Calculated properties

NbVInC [P-3m1] by DFT (PBEsol) → lowest optical phonon at the zone centre (negative if imaginary) 67.86 cm⁻¹, resistivity from phonons at 300 K (in the basal plane) 33.82 μΩ cm, resistivity from phonons at 300 K (along c) 93.71 μΩ cm, electron-phonon coupling constant λ 0.490, electrons' mean free path at 300 K 3.912 nm
La2PtAl3 [R-3m] by DFT (PBEsol) → lowest optical phonon at the zone centre (negative if imaginary) 82.13 cm⁻¹, resistivity from phonons at 300 K (in the basal plane) 34.28 μΩ cm, resistivity from phonons at 300 K (along c) 28.51 μΩ cm, electron-phonon coupling constant λ 0.492, electrons' mean free path at 300 K 5.383 nm
Hf2TiTe6 [P-3m1], +2% biaxial strain in the (0001) plane by r2SCAN+D3(BJ) → lowest optical phonon at the zone centre (negative if imaginary) 18.33 cm⁻¹
CsH2N [Cm], +1% biaxial strain in the (100) plane by DFT (PBEsol) → lowest optical phonon at the zone centre (negative if imaginary) 42.51 cm⁻¹, mean electronic relative permittivity 2.946, long-wavelength refractive index (mean over directions) 1.716
Li2Pd3Zn [P4/mmm] by r2SCAN meta-GGA → lowest optical phonon at the zone centre (negative if imaginary) 82.00 cm⁻¹
Ruddlesden–Popper Sr3Ti2O7 [I4/mmm], +0.8% biaxial strain in the (001) plane by DFT (PBEsol) → lowest optical phonon at the zone centre (negative if imaginary) 37.44 cm⁻¹, mean electronic relative permittivity 5.422, long-wavelength refractive index (mean over directions) 2.329, birefringence (extraordinary less ordinary index) -0.045; vs experiment: unstrained Sr3Ti2O7 (I4/mmm): electronic permittivity = 4.7 (powder, infrared reflectivity fit)
CsRb2MgBr5 [Immm], +1.5% (100) biaxial strain, out-of-plane dimension fixed by r2SCAN meta-GGA → lowest optical phonon at the zone centre (negative if imaginary) 35.93 cm⁻¹, mean electronic relative permittivity 2.612, long-wavelength refractive index (mean over directions) 1.616
MgO [P3m1], sheared by +2.4% between the [1-100] and [11-20] axes by DFT (PBEsol) → lowest optical phonon at the zone centre (negative if imaginary) 81.08 cm⁻¹, mean electronic relative permittivity 3.082, long-wavelength refractive index (mean over directions) 1.756; vs experiment: unstrained MgO (Fm-3m): electronic permittivity = 3 (from n squared), refractive index = 1.736 (mean index)
La2PdZnAs2O2 [P-4m2], biaxial ε_∥ = +0.8%, (110) plane by DFT (PBEsol) → lowest optical phonon at the zone centre (negative if imaginary) 56.87 cm⁻¹
Rb3BrI2 [P-3m1] by SevenNet-l3i5 (machine-learned potential) → lowest optical phonon at the zone centre (negative if imaginary) 34.43 cm⁻¹
InGa2Al2P5 [R3m] by PET-OMat-S (machine-learned potential) → lowest optical phonon at the zone centre (negative if imaginary) 48.21 cm⁻¹, mean lattice thermal conductivity at 300 K 29.18 W/(m K), lattice thermal conductivity across the c axis at 300 K 36.09 W/(m K), mean lattice thermal conductivity at 300 K with a single isotope of each element 29.76 W/(m K)
ScCuMnGe2 [I-4m2] by r2SCAN meta-GGA → lowest optical phonon at the zone centre (negative if imaginary) 98.75 cm⁻¹